DFT results

formula; symmetry; system; lab value; method; remark; computed VBM–CBM gap [eV]
C6Cl2N2S4; P21/c; pressurized to 8 GPa; -; HSE06+D3(BJ); -; 0.69
AgIn2P; Cmcm; using the Na2AgP cell parameters; -; PBEsol; -; 0.00
1T-PtTe2; -; under biaxial strain of +1% in the (0001) plane; PtTe2 (layered 1T, P-3m1): band gap = 0.5 eV (monolayer, scanning tunneling spectroscopy); HSE12s; -; 0.00
Se2Sr; Pnma; -; -; HSE06; doubtful: the k-mesh, or the interpolation on it, may be too coarse; 0.60
S4VZr; P-3m1; -; -; LDA; -; 0.00
Ba3FeO6Sb2; P-3m1; -; -; LDA; -; 0.00
CsKSnF6; P312; on the lattice of CsTlSnF6; -; HSE06; -; 7.65
HfPt2S8Sn; C2/m; -; -; r²SCAN; -; 0.78
Cs3SbF6; R3; -; -; HSE06; -; 5.76
MgS2Zn; Pmc21; uniaxial strain ∥ [010]: -3.6%; -; M05-2X; -; 5.98
PtS; F-43m; -; PtS (P42/mmc): band gap = 0.64 eV (thermal gap); r²SCAN; -; 0.00
OSn; Pmn21; +4.5% [100]/[001] shear strain; unstrained OSn (P4/nmm): band gap = 0.7 eV (indirect, optical absorption); HSE06+D3(BJ); -; 2.07
Ba2Bi2O7; C2/m; -3.6% biaxial strain in the (010) plane, other dimensions held; -; evGW0@r²SCAN; -; 3.40
Cd2Sn2PSb3; C2; -2.4% biaxial strain in the (001) plane; -; CAM-B3LYP; -; 2.35
Mg2SnSiN4; Ama2; -; -; r²SCAN; -; 1.27
O11Sc2Si4; P-1; uniaxial strain ∥ [100]: -0.8%; -; r²SCAN+rVV10; -; 4.68